Simulation summary

G0W0 with spin-orbit coupling gives NaBS2O8 (P1) a computed band gap of 10.21 eV. r2SCAN gives tetragonal CaTi2O4 (I4122, #98) (remark: the magnetic order is undecided) a net magnetic moment of 0.00 μB/atom. PBE predicts that cubic Ni3Sb4O6F6 (I-43m, #217) has a net magnetic moment of 0.00 μB/atom. r²SCAN+rVV10 predicts that rhombohedral Bi has a net magnetic moment of 0.00 μB/atom. r²SCAN+rVV10 predicts that rhombohedral LiGeN (R-3m, #166) has a volume of 12.6 Å³/atom. PBE gives orthorhombic VMoBC (Cmcm, #63) a shear modulus of 167 GPa and a Young's modulus of 421 GPa. PBE gives cubic Hf4ReCu3 (Im-3m, #229) a net magnetic moment of 0.00 μB/atom. r2SCAN predicts that cubic Ce2EuO4 (Fd-3m, #227) has a net magnetic moment of 1.29 μB/atom. r2SCAN gives A15 Zr3Au (Pm-3n, #223) a shear modulus of 56 GPa and a Young's modulus of 145 GPa. HSE06 gives rhombohedral PbO (R3m, #160) a computed least direct gap of 0.88 eV. Measurements on PbO (P4/nmm) find a smallest direct gap of 2.84 eV (300 K, optical absorption). r2SCAN gives Bi3O4Cl (C2/c) a volume of 19.1 Å³/atom. Experiment gives it a volume of 18.66 Å³/atom (293 K, diffraction). r²SCAN0 gives cubic Rb2LiScF6 (Fm-3m, #225) a computed least direct gap of 10.77 eV, a density of 3.95 g/cm³ and an energy above competing phases of -4 meV/atom. r²SCANh predicts that triclinic FeAu(CO3)2 (P-1, #2) has a net magnetic moment of 0.00 μB/atom. HSE06 gives tetragonal K2TeBr4 (P4/mmm, #123) a computed least direct gap of 1.88 eV. HSE06 gives orthorhombic BaCuSbSe3 (Cmcm, #63) a computed least direct gap of 1.20 eV. r²SCAN+rVV10 gives orthorhombic Ag2HgSiTe4 (Pmn21, #31) a shear modulus of 14 GPa and a Young's modulus of 38 GPa. r²SCAN+U predicts that monoclinic Cs3NiO2(O2)2 (C2/c, #15) (remark: the magnetic order is undecided) has a largest atomic moment of 0.77 μB, a magnetisation of 0.15 T and a lead of parallel spins over the best other order of 1 meV per magnetic atom. r²SCANh predicts that tetragonal RbLiZnCl4 (I-4, #82) has a computed least direct gap of 6.38 eV, a density of 2.48 g/cm³ and an energy above competing phases of 6 meV/atom. r2SCAN gives Ca2TiReO6 (C2/m) a formation energy of -2.87 eV/atom. r2SCAN predicts that orthorhombic VPS (Pmn21, #31) has a net magnetic moment of 0.00 μB/atom. r²SCAN+U predicts that orthorhombic Cs2NiFeO4 (P2221, #17) has a largest atomic moment of 3.63 μB, a magnetisation of 0.00 T and a lead of parallel spins over the best other order of -339 meV per magnetic atom. HSE06 predicts that monoclinic K2NaVO4 (P21/m, #11) has a computed band gap of 5.60 eV. r²SCAN+rVV10 predicts that γ-CuI (F-43m, #216) has a density of 5.91 g/cm³, an energy above competing phases of 26 meV/atom and a cohesive energy of 2.96 eV/atom. In the lab, it shows a density of 5.67 g/cm³ (cubic, 298 K) and a cohesive energy of 2.65 eV per atom. r2SCAN predicts that rhombohedral CdZn2InTe4 (R3m, #160) has a formation energy of -0.49 eV/atom.